{"formula": "ordered Hf0.5Zr0.5", "sg": "R-3m, #166", "xc": "DFT-PBEsol", "DOS near E_F (about ±0.2 eV) [states/eV per atom]": 1.534, "average Fermi velocity [10⁵ m/s]": 4.426}
{"formula": "delafossite CoO2Pd", "sg": "R-3m, #166", "case": "(11-20) surface plane, 4.2 Å film", "xc": "DFT-PBEsol", "DOS near E_F (about ±0.2 eV) [states/eV per atom]": 0.867}
{"formula": "Ge2PdPt", "sg": "Pmn21, #31", "case": "(0 1 0) surface plane, 11.6 Å film", "xc": "DFT-PBEsol", "DOS near E_F (about ±0.2 eV) [states/eV per atom]": 0.355}
{"formula": "Co6Cu", "sg": "R-3m, #166", "case": "(11-20) surface plane, 4.9 Å film", "xc": "DFT-PBEsol", "DOS near E_F (about ±0.2 eV) [states/eV per atom]": 1.023, "spin polarisation of the electronic states near the Fermi level [%]": -66.75, "largest local spin magnetic moment μ_spin [μ_B]": 1.844}
{"formula": "Li", "case": "(11-20)-cut slab, about 8 Å thick, with Y for the outermost Li", "xc": "DFT-r2SCAN", "DOS near E_F (about ±0.2 eV) [states/eV per atom]": 1.272}
{"formula": "PdPtSi2", "sg": "P21/m, #11", "case": "(0 1 0) surface plane, 3.6 Å film", "xc": "DFT-PBEsol", "DOS near E_F (about ±0.2 eV) [states/eV per atom]": 0.623}
{"formula": "GeMoSi3W", "sg": "Amm2, #38", "case": "(0 1 0) surface plane, 6.8 Å film", "xc": "vdW-DF-cx", "DOS near E_F (about ±0.2 eV) [states/eV per atom]": 0.694}
{"formula": "C2CrTi", "sg": "R-3m, #166", "case": "(10-10) surface plane, 4.3 Å film", "xc": "DFT-r2SCAN", "remark": "doubtful", "DOS near E_F (about ±0.2 eV) [states/eV per atom]": 0.644}
{"formula": "AgCuSn", "sg": "I4/mmm, #139", "case": "(0 0 1) surface plane, 19.2 Å film", "xc": "DFT-PBE", "DOS near E_F (about ±0.2 eV) [states/eV per atom]": 0.331}
{"formula": "4H(b)-Se2Ta", "case": "freestanding sheet, 4 layers", "xc": "DFT (LDA)", "DOS near E_F (about ±0.2 eV) [states/eV per atom]": 0.650}
{"formula": "CaGaPt", "sg": "Pnma, #62", "case": "(0 1 0) surface plane, 4.4 Å film", "xc": "DFT (LDA)", "remark": "doubtful", "DOS near E_F (about ±0.2 eV) [states/eV per atom]": 0.357}
{"formula": "Mo2Nb2W", "sg": "R-3m, #166", "xc": "DFT-PBE", "DOS near E_F (about ±0.2 eV) [states/eV per atom]": 0.529}
{"formula": "Mg2Si2Zn", "sg": "P2/c, #13", "case": "(0 0 1) surface plane, 6.7 Å film", "xc": "DFT-PBEsol", "remark": "doubtful", "DOS near E_F (about ±0.2 eV) [states/eV per atom]": 0.253}
{"formula": "AlBMo MAB phase", "sg": "Cmcm, #63", "xc": "DFT-PBE", "DOS near E_F (about ±0.2 eV) [states/eV per atom]": 0.229}
{"formula": "SSeTi", "sg": "P3m1, #156", "xc": "PBE+D3(BJ)", "DOS near E_F (about ±0.2 eV) [states/eV per atom]": 0.259}
{"formula": "CrGeNb", "sg": "P-62m, #189", "case": "(10-10) surface plane, 17.4 Å film", "xc": "revPBE", "remark": "doubtful", "DOS near E_F (about ±0.2 eV) [states/eV per atom]": 0.714}
{"formula": "Cu4NbTi", "sg": "Amm2, #38", "xc": "WC", "DOS near E_F (about ±0.2 eV) [states/eV per atom]": 0.629}
{"formula": "NiAuCu2In2", "sg": "P3m1", "case": "(11-20) surface, 8.8 Å film", "xc": "DFT-PBEsol", "DOS near E_F (about ±0.2 eV) [states/eV per atom]": 0.411}
{"formula": "fluorite-type PtAl2", "sg": "Fm-3m", "case": "(111) surface, 17.0 Å film", "xc": "RPBE", "DOS near E_F (about ±0.2 eV) [states/eV per atom]": 0.415}
{"formula": "WC-type NW", "case": "(11-20) surface plane, 8.6 Å film", "xc": "PW91", "DOS near E_F (about ±0.2 eV) [states/eV per atom]": 0.521}
{"formula": "MoNb", "sg": "Cmmm, #65", "xc": "DFT-PBEsol", "DOS near E_F (about ±0.2 eV) [states/eV per atom]": 0.634, "average Fermi velocity [10⁵ m/s]": 7.566}
{"formula": "FeGe2", "sg": "I4/mcm, #140", "xc": "DFT-PBEsol", "remark": "not the ground state", "DOS near E_F (about ±0.2 eV) [states/eV per atom]": 0.497, "spin polarisation of the electronic states near the Fermi level [%]": -26.14, "largest local spin magnetic moment μ_spin [μ_B]": 1.163, "experimental value": "ordered moment 1.2 μB (tetragonal Al2Cu type, for Fe)"}
{"formula": "ordered W0.5Mo0.5", "sg": "Imma, #74", "case": "(0 1 0) surface plane, 8.9 Å film", "xc": "DFT-PBEsol", "DOS near E_F (about ±0.2 eV) [states/eV per atom]": 0.796}
{"formula": "ordered Hf0.5Ti0.5Si2", "sg": "Amm2, #38", "case": "(0 1 0) surface plane, 7.2 Å film", "xc": "DFT-r2SCAN", "DOS near E_F (about ±0.2 eV) [states/eV per atom]": 0.595}